Li8SnO6 (R-3): calculated and measured properties

Volume: measured: 8.77 Å³/atom (diffraction) | calculated: PBE+U 9.284 Å³/atom; MACE-MPA-0 (machine-learned potential) 9.126 Å³/atom; DFT-HSE06 8.64 Å³/atom; SevenNet-l3i5+D3(BJ) (machine-learned potential) 8.674 Å³/atom; PET-OMAD-S (machine-learned potential) 8.723 Å³/atom; DFT-r2SCAN 8.68 Å³/atom; DFT (LDA) 8.571 Å³/atom; SevenNet-0+D3(BJ) (machine-learned potential) 8.648 Å³/atom; rigid-ion Morse (force field) 8.922 Å³/atom; DFT-PBE 9 Å³/atom; SevenNet-0 (machine-learned potential) 9.101 Å³/atom; PET-OMat-S (machine-learned potential) 9.007 Å³/atom; DFT-PBEsol 8.753 Å³/atom; r2SCAN+rVV10 8.61 Å³/atom
Lattice constant a: measured: 5.461 Å (neutron diffraction); 5.46 Å (X-ray diffraction); 5.464 Å (diffraction) | calculated: DFT-PBE 5.508 Å; DFT-PBEsol 5.457 Å
Lattice constant c: measured: 15.267 Å (diffraction); 15.278 Å (neutron diffraction); 15.28 Å (X-ray diffraction) | calculated: DFT-PBE 15.44 Å; DFT-PBEsol 15.28 Å